Within r²SCAN, Al6Zr2H (No. 123) is found to have an energy of formation of -0.32 eV/atom.

CaBaLi2H6 (No. 225) was studied in r²SCAN, where its energy of formation equals -0.57 eV/atom.

Within r²SCAN, Al3Ac3O9H (No. 1) (without spin polarization) is found to have an energy of formation of -3.12 eV/atom.

MoWSi3 (No. 129) was studied in r²SCAN, where its energy of formation equals -0.37 eV/atom.

CrScSr3O6 (No. 167) was studied in r²SCAN, where its energy of formation equals -3.15 eV/atom.

SnHfO4 (No. 31) was studied in r2SCAN+rVV10, where its energy of formation equals -2.88 eV/atom.

HgHf2C (No. 194) was studied in r2SCAN+rVV10, where its energy of formation equals -0.74 eV/atom.

Within r2SCAN+rVV10, PdSr (No. 221) is found to have an energy of formation of -0.51 eV/atom.

Within GGA-PBEsol, BiOF (bismuth oxide fluoride) (No. 70) is found to have an energy of formation of -1.82 eV/atom.

Within LDA, Pd4SrRb (No. 216) is found to have an energy of formation of -0.33 eV/atom.

SnSc3B (No. 221) was studied in r2SCAN+rVV10, where its energy of formation equals -0.70 eV/atom.

Zr4CsN5 (No. 166) was studied in r2SCAN+rVV10, where its energy of formation equals -1.70 eV/atom.

GaMg2CuSe4 (No. 121) was studied in r2SCAN+rVV10, where its energy of formation equals -0.97 eV/atom.

Within r2SCAN+rVV10, delafossite copper gallium oxide is found to have an energy of formation of -1.54 eV/atom.

Within GGA-PBE, Pb4Rh4Cs (No. 87) is found to have an energy of formation of 0.10 eV/atom.

Cd2V2O7 (C2/m) was studied in r²SCAN, where its energy of formation equals -2.17 eV/atom.

PtPbS2 (No. 100) (without spin polarization) was studied in r²SCAN, where its energy of formation equals -0.50 eV/atom.

Within r²SCAN, FeCrSb4 (No. 10) is found to have an energy of formation of 0.02 eV/atom.

Within r²SCAN, Heusler InPd2Tm is found to have an energy of formation of -0.91 eV/atom.

alpha-potassium tetrabromozincate was studied in r²SCAN, where its energy of formation equals -1.60 eV/atom.

Ca2TeCl2 (No. 164) was studied in r2SCAN+rVV10, where its energy of formation equals -2.42 eV/atom.

MgCuAl2 (Cmcm) was studied in GGA-PBEsol, where its energy of formation equals -0.18 eV/atom. When MgCuAl2 (Cmcm) is measured, the formation enthalpy is -63.22 kJ/mol.

Within LDA, Pt2LaBa2 (No. 164) is found to have an energy of formation of -0.78 eV/atom.

Cu2NiTi3 (No. 123) was studied in r²SCAN, where its energy of formation equals -0.16 eV/atom.

Within r²SCAN, Rb2ZrO3 (rubidium zirconate) (No. 12) is found to have an energy of formation of -2.57 eV/atom.

Within r²SCAN, Si5O25As6 (No. 148) is found to have an energy of formation of -1.93 eV/atom.

Within r2SCAN+rVV10, WP2 (Cmc21) is found to have an energy of formation of -0.42 eV/atom.

Pd2P (No. 189) was studied in r²SCAN, where its energy of formation equals -0.43 eV/atom.

Within r²SCAN, wolframite-type scandium tantalate is found to have an energy of formation of -3.48 eV/atom.

BaGaGe (P63/mmc) was studied in r2SCAN+rVV10, where its energy of formation equals -0.66 eV/atom.

RbKAl2Ge2 (P-3m1) was studied in r²SCAN, where its energy of formation equals -0.22 eV/atom.

Cu3I2Cl (Cc) was studied in r2SCAN+rVV10, where its energy of formation equals -0.29 eV/atom.